Simulation summary

Within GW (G0W0 from PBE), 2H-AuAlO2 is found to have a calculated band gap Eg of 1.74 eV. Within DFT (PBEsol), ordered CdS0.5Se0.5 [R-3m] is found to have a calculated band gap Eg of 0.00 eV. Within DFT-LDA, Li2TiGeO5 [P4/nmm] (10 GPa) is found to have a calculated band gap Eg of 3.65 eV. TiO2 [P3221] was studied in DFT (PBE), where its calculated band gap Eg equals 3.33 eV. Experiment gives TiO2 (phase not stated) a band gap of 3.05 eV (at T above 800 K). Within HSE06@PBE, a nanosheet of TlGaTe2 (+1.5% in-plane uniaxial strain perpendicular to the shortest lattice vector) is found to have a calculated band gap Eg of 1.22 eV. Within DFT (PBE), Pb7S4Se3 [R-3m] (+0.75% axial strain in the [0001] direction) is found to have a calculated band gap Eg of 0.41 eV. HfNbZr2S8 [C222] was studied in DFT (PBE), where its calculated band gap Eg equals 0.00 eV. HfNbTi2O8 [Cmm2] (shear strain of +4.5% between the [100] and [001] directions) was studied in PBE+U, where its calculated band gap Eg equals 0.00 eV. AlGa2P3 [I-4m2] was studied in GW (G0W0 from PBE), where its calculated band gap Eg equals 2.20 eV. Within GW (G0W0 from LDA), rock-salt LiCl [Fm-3m] is found to have a calculated band gap Eg of 9.04 eV. As measured, it has a band gap of 9.33 eV. PtS2 [P-3m1] (-1% uniaxial strain along [11-20]) was studied in LDA (VWN), where its calculated band gap Eg equals 0.00 eV. Measurements on unstrained PtS2 (P-3m1) find a band gap of 0.7 eV (powder, quoted from Hulliger). Within HSE06 hybrid DFT, TiSiC2 [P63mc] (+1.6% uniaxial strain along [0001]) is found to have a calculated band gap Eg of 1.83 eV. BaSrTi2O6 [Amm2] was studied in GLLB-SC, where its calculated band gap Eg equals 3.89 eV. Experimentally, Ba0.5Sr0.5TiO3 (alloy, Pm-3m) has an optical gap of 3.96 eV (film). TiTaAl6 [Cmmm] was studied in rev-vdW-DF2, where its calculated band gap Eg equals 0.00 eV. LiZnP [F-43m] was studied in DFT (PBEsol), where its calculated band gap Eg equals 1.15 eV. In the lab, it shows a band gap of 2.04 eV (direct). Cs2PNO6 [Pm] ((100) biaxial strain, ε = +1%) was studied in PBE0@PBE, where its calculated band gap Eg equals 5.84 eV. Within r2SCAN+rVV10, 1T-HfSe2 [P-3m1] (-1.5% axial strain in the [11-20] direction) is found to have a calculated band gap Eg of 0.63 eV. When unstrained HfSe2 (P-3m1) is measured, the band gap is 1.1 eV. Within r2SCAN+rVV10, Bi2Sb2Se3Te3 [Pm] is found to have a calculated band gap Eg of 0.23 eV. Within WC, Si2GeN4 [P21/m] (shear strain of +1.2% between the [100] and [010] directions) is found to have a calculated band gap Eg of 3.45 eV. Sn2Pt2S7Se [Cm] was studied in DFT-LDA, where its calculated band gap Eg equals 0.92 eV. Within GW (G0W0 from PBE), ordered AlP0.5As0.5 [R3m] (+1.5% axial strain in the [11-20] direction) is found to have a calculated band gap Eg of 1.99 eV. hexagonal diamond (C) was studied in GW (G0W0 from LDA), where its calculated band gap Eg equals 4.83 eV. Experiment gives C (diamond, Fd-3m) a band gap of 5.5 eV (300 K). In2ScAlO6 [P-6m2] was studied in GW (G0W0 from PBE), where its calculated band gap Eg equals 3.80 eV. cubic CsO4Cl (-1% axial strain in the [110] direction) was studied in r2SCAN meta-GGA, where its calculated band gap Eg equals 6.32 eV. Within HSE06@PBE, Sr3Hf2SnO9 [P4/mmm] is found to have a calculated band gap Eg of 4.31 eV. Within HSE06 hybrid DFT, In4Se3S [P3m1] is found to have a calculated band gap Eg of 1.10 eV. Within HSE06 hybrid DFT, h-ScN [P63/mmc] is found to have a calculated band gap Eg of 1.44 eV. In the lab, ScN (Fm-3m) shows a band gap of 0.9 eV. ordered In0.5Ga0.5N [P-4m2] was studied in DFT (PBE), where its calculated band gap Eg equals 0.19 eV. Experiment gives In0.5Ga0.5N (alloy, wurtzite, P63mc) a band gap of 1.75 eV (film, 295 K, optical absorption). ordered Hf0.5Zr0.5O2 [P-4m2] (4 GPa) was studied in HSE06@PBE, where its calculated band gap Eg equals 6.29 eV. NaInO2 [R-3m] (+2% axial strain in the [11-20] direction) was studied in PBE0@PBE, where its calculated band gap Eg equals 4.11 eV. Measurements on unstrained NaInO2 (rhombohedral delafossite, R-3m) find a band gap of 3.9 eV (powder, diffuse reflectance spectroscopy). A sheet of CaZnCl4 (+3% biaxial strain in its plane) was studied in HSE06@PBE, where its calculated band gap Eg equals 5.25 eV. BaCaHf2O6 [P4/mmm] was studied in HSE06@PBE, where its calculated band gap Eg equals 5.40 eV.